compound; symmetry; case; theory; remark; maximum zone-center phonon frequency (no LO-TO splitting) [cm-1]; measured
cubic V3Si; -; +1.6% uniaxial deformation along [111], cell otherwise fixed; MACE-MPA-0 (machine-learned potential); without LO-TO splitting; 295; -
MgTa2O6; P4_2/mnm; under biaxial strain of -3% in the (001) plane; r²SCAN; without LO-TO splitting; 935; -
Mg2Cd2HgSeTe4; Cm; under biaxial strain of -1% in the (010) plane; r²SCAN; without LO-TO splitting; 285; -
Ga3Al2As2Sb3; R3m; -; SevenNet-0 (machine-learned potential); without LO-TO splitting; 295; -
SrRu2O6; P-31m; -; PET-MAD-S 1.6 (machine-learned potential); without LO-TO splitting; 649; highest zone-centre phonon 632.5 cm⁻¹ (layered hexagonal, Ru honeycomb, powder, 300 K, polarized Raman)
Au2ZnSiS4; I-42m; -; r²SCAN; without LO-TO splitting; 490; -
AgAl3As2Se2; P-4m2; -; GGA-PBEsol; without LO-TO splitting; 392; -
LiAgAl2Se4; I-42m; +3.6% shear deformation between [110] and [001]; r²SCAN; without LO-TO splitting; 410; -
delafossite CuInO2; R-3m; -; HISS; without LO-TO splitting; 705; highest zone-centre phonon 678 cm⁻¹ (3-layer polytype, powder, Raman)
Hf4SiC2S; P-6m2; -; PET-OMat-S (machine-learned potential); without LO-TO splitting; 581; -
MoPt2Au2; P-3m1; -; HSE; without LO-TO splitting; 247; -
YPt5Al2; I4/mmm; -; HSEsol; without LO-TO splitting; 364; -
Zr4NiCu; I422; -; MACE-MPA-0 (machine-learned potential); without LO-TO splitting; 187; -
Cd2Hg2SeTe3; P3m1; -; MACE-MPA-0 (machine-learned potential); without LO-TO splitting; 158; -
LaMgPtGe2; I-4m2; -; HSE; without LO-TO splitting; 305; -
Zn5Cu4; I4/mmm; -; HSE; without LO-TO splitting; 190; -
MgCd2ZnTe4; R3m; -; GGA-PBEsol; without LO-TO splitting; 267; -
LuH2O2Cl; P2_1/m; -; HSE; without LO-TO splitting; 3768; -
HfZr2TiO8; Pm; under biaxial strain of +3% in the (001) plane; r²SCAN; without LO-TO splitting; 954; -
ordered HgS0.25Te0.75; P3m1; -; r²SCAN; without LO-TO splitting; 238; -
Cs2Sn2Cl5I; Amm2; +2% biaxial strain in the (001) plane; HSE; without LO-TO splitting; 267; -
SrZn2P; I-4m2; -; GGA-PBEsol; without LO-TO splitting; 284; -
V2Co3; I4/mmm; -; PET-OMat-S (machine-learned potential); without LO-TO splitting; 263; -
RbPBr6; C2/m; -; GGA-PBEsol; without LO-TO splitting; 353; -
Ba2ZrTiN4; P4mm; under biaxial strain of -1.2% in the (001) plane; LDA; without LO-TO splitting; 775; -
ordered In0.5Ga0.5S; Pmn2_1; -; PET-OMat-S (machine-learned potential); "doubtful: it relaxed to a cell whose proportions differ from the given one's by over 8%; without LO-TO splitting"; 350; -
LiHfRhSi; F-43m; -; vdW-DF3-opt1; without LO-TO splitting; 427; -
Pb2Hg4Se3S3; P1; under biaxial strain of +1% in the (001) plane; r²SCAN; without LO-TO splitting; 265; -
KBa2BiO5; Immm; -; r²SCAN; without LO-TO splitting; 558; -
NbIrZn; P-6m2; -; LDA; without LO-TO splitting; 270; -
Fr2BaSrF6; Fm-3m; +1% biaxial strain in the (111) plane; PET-MAD-S 1.6 (machine-learned potential); without LO-TO splitting; 411; -
Na2Li2CaP2; R-3m; -1.6% uniaxial strain along [1-100]; r²SCAN; without LO-TO splitting; 429; -